Simulation summary

| compound | space group | case | theory | result | experimental value |
|---|---|---|---|---|---|
| MgSiO3 | Pmn21 | at 2 GPa | PBE | atomic volume 13.6 Å^3/atom | MgSiO3 (Pbca) at ambient pressure: volume 10.39 Å³/atom (diffraction) |
| In3P2As | Cm | Cm order with 44% unlike pairs | PBEsol | energy per atom referenced to the Cm-ordered phase with 50% unlike pairs 1.705 meV atom⁻¹ | - |